At the r²SCAN+rVV10 level, C$_{16}$H$_{22}$O$_{10}$Pb$_{2}$ in P$\bar{1}$, triclinic shows an average volume per atom of 9.7 Å³ per atom. At the r²SCAN level, Ni$_{4}$Hf$_{3}$As$_{4}$ in I$\bar{4}$2m, tetragonal shows an average volume per atom of 17.1 Å³ per atom. At the r²SCAN level, BiNi$_{5}$La$_{12}$ in Immm, orthorhombic shows an average volume per atom of 29.3 Å³ per atom. At the r²SCAN+U level, PuCs$_{2}$Br$_{2}$Cl$_{4}$ in I4/mmm, tetragonal shows an average volume per atom of 35.6 Å³ per atom. At the r²SCAN level, Ac$_{2}$SbH$_{3}$ in C2/m, monoclinic shows an average volume per atom of 21.2 Å³ per atom. According to r²SCAN, Ta$_{3}$GeN in Cmcm, orthorhombic has an average volume per atom of 14.3 Å³ per atom. Measurements on C7H2Ag2O6 (C2/c) find a volume of 11.17 Å³/atom (296 K, diffraction). At the r²SCAN+rVV10 level, C$_{7}$H$_{2}$Ag$_{2}$O$_{6}$ in C2/c, monoclinic shows an average volume per atom of 10.5 Å³ per atom. According to r²SCAN+rVV10, Mo$_{2}$VTe$_{6}$ in C2/m, monoclinic has an average volume per atom of 26.2 Å³ per atom. According to r²SCAN+U, YbPuO4 in R-3m has an average volume per atom of 12.3 Å³ per atom. At the r²SCAN level, Al$_{6}$GaHf$_{2}$ in C2/m, monoclinic shows an average volume per atom of 17.2 Å³ per atom. According to r²SCAN+rVV10, BaPbMnSe3 in Cmcm has an average volume per atom of 29.1 Å³ per atom. At the r²SCAN level, BiZn$_{2}$Pd$_{9}$ in P4/mmm, tetragonal shows an average volume per atom of 15.4 Å³ per atom. At the r²SCAN level, PtRh$_{6}$Cr in P4/mmm, tetragonal shows an average volume per atom of 13.8 Å³ per atom. At the r²SCAN level, Ba3InSi in C2/m shows an average volume per atom of 41.2 Å³ per atom. At the r²SCAN level, Bi$_{2}$Ti$_{3}$Hf$_{2}$ in C2/m, monoclinic shows an average volume per atom of 21.4 Å³ per atom. When MnSr2O4 (I4/mmm) is measured, the volume is 12.80 Å³/atom (diffraction). According to r²SCAN+U, MnSr$_{2}$O$_{4}$ in I4/mmm, tetragonal has an average volume per atom of 12.8 Å³ per atom. At the r²SCAN level, Y$_{3}$CmZr$_{4}$O$_{14}$ in R$\bar{3}$m, rhombohedral shows an average volume per atom of 13.3 Å³ per atom. At the r²SCAN level, Yb$_{2}$Na$_{4}$GeP$_{4}$ in Cc, monoclinic shows an average volume per atom of 22.7 Å³ per atom. At the r²SCAN level, Rh$_{4}$ZrMg$_{3}$ in P4/mmm, tetragonal shows an average volume per atom of 15.4 Å³ per atom. At the r²SCAN level, Y2Co2Te in P63/mmc shows an average volume per atom of 22.4 Å³ per atom. At the r²SCAN+rVV10 level, In$_{3}$SbTe$_{2}$ in P$\bar{3}$m1, trigonal shows an average volume per atom of 28.8 Å³ per atom. At the r²SCAN+rVV10 level, InTlFr$_{2}$Br$_{6}$ in Fm$\bar{3}$m, cubic shows an average volume per atom of 38.3 Å³ per atom. According to r²SCAN, Pd4Ag2Au3 in C2/m has an average volume per atom of 16.2 Å³ per atom. When RhNb3 (Pm-3n) is measured, the volume is 16.73 Å³/atom (diffraction). At the r²SCAN level, RhNb$_{3}$ in Fm$\bar{3}$m, cubic shows an average volume per atom of 16.7 Å³ per atom. According to r²SCAN+rVV10, Y$_{2}$LaTe$_{3}$ in Immm, orthorhombic has an average volume per atom of 30.5 Å³ per atom. According to r²SCAN, ThRb$_{5}$F$_{9}$ in Cmc2$_{1}$, orthorhombic has an average volume per atom of 20.0 Å³ per atom. According to r²SCAN, ZrZnLa$_{2}$O$_{6}$ in R$\bar{3}$, rhombohedral has an average volume per atom of 13.3 Å³ per atom. According to r²SCAN, AlGaCu in P4$_{2}$/mmc, tetragonal has an average volume per atom of 15.7 Å³ per atom. At the r²SCAN level, Sc2MgPd4Sn in R-3m shows an average volume per atom of 17.1 Å³ per atom. At the r²SCAN level, Pt$_{5}$MgAs in P4/mmm, tetragonal shows an average volume per atom of 15.9 Å³ per atom. According to r²SCAN+rVV10, C$_{14}$H$_{11}$ClO$_{2}$ in P$\bar{1}$, triclinic has an average volume per atom of 9.7 Å³ per atom. According to r²SCAN+rVV10, AmCsSe$_{2}$ in R$\bar{3}$m, rhombohedral has an average volume per atom of 33.6 Å³ per atom.